MoRh₂Zn [I4/mmm], lattice parameters set to TaRh₂Zn values by LDA -> electronic density of states near the Fermi level (within about 0.2 eV) 1.007 states/eV per atom, mean Fermi speed 2.768 10⁵ m/s
Li₂InAlSe₄ [I4̄] by r²SCAN -> lowest optical phonon frequency at Γ (imaginary shown as negative) 72.14 cm^-1
LiPdAu6 [I4/mmm] by LDA -> electronic density of states near the Fermi level (within about 0.2 eV) 0.340 states/eV per atom
HfZrNi₂ [Amm2] by GGA-PBEsol -> electronic density of states near the Fermi level (within about 0.2 eV) 0.661 states/eV per atom, mean Fermi speed 3.268 10⁵ m/s, G_VRH 38.72 GPa, E_VRH 107.4 GPa, ħω_p (directional average) 3.748 eV, product of resistivity and electron mean free path, averaged over directions 14.55 10⁻¹⁶ Ω m²
LaTaO₄ (lanthanum tantalate) [Cmc2₁], (100) biaxial strain, ε = -1.5% by r2SCAN+SOC -> calculated minimum vertical band gap 3.703 eV
Y₄RuZn₃ [P4/mmm] by PET-OMat-S (machine-learned potential) -> mean atomic volume 22.1 Å³ per atom
ZrOsGa [P-62m] by HISS -> electronic density of states near the Fermi level (within about 0.2 eV) 0.199 states/eV per atom
AgZn₂GaSe₄ [I4̄2m], -2.4% uniaxial strain parallel to [110] by Hartree-Fock -> mean atomic volume 26.1 Å³ per atom
hexagonal lithium peroxide by r²SCAN -> calculated VBM–CBM gap 2.76 eV; vs measured: optical gap = 3.0 eV (powder, 295 K, UV/Vis diffuse reflectance)
LuInB2O6 [R-3] by MACE-MPA-0 (machine-learned potential) -> lowest optical phonon frequency at Γ (imaginary shown as negative) 118.6 cm^-1
Cs₂Li₄Br₅Cl [I4̄2m] by GGA-PBEsol -> mean high-frequency relative permittivity 2.977, long-wavelength refractive index n∞ averaged over polarisation directions 1.725, optical birefringence (extraordinary minus ordinary) -0.004
AlIn3N2PAs [P1], -3% uniaxial strain along [001] by GGA-PBEsol -> mean atomic volume 18.6 Å³ per atom
YAsV2O8 [I-4m2] by r²SCAN -> mean atomic volume 12.7 Å³ per atom
FrKCl₂ [R3̄m] by r²SCAN -> mean atomic volume 37.9 Å³ per atom
Ti₄MoNi [P4/mmm] by MACE-MPA-0 (machine-learned potential) -> mean atomic volume 15.5 Å³ per atom
BaSr₂Tl₃S₃Cl₃ [Cm], (001) biaxial strain, ε = -2% by r²SCAN -> mean atomic volume 31.7 Å³ per atom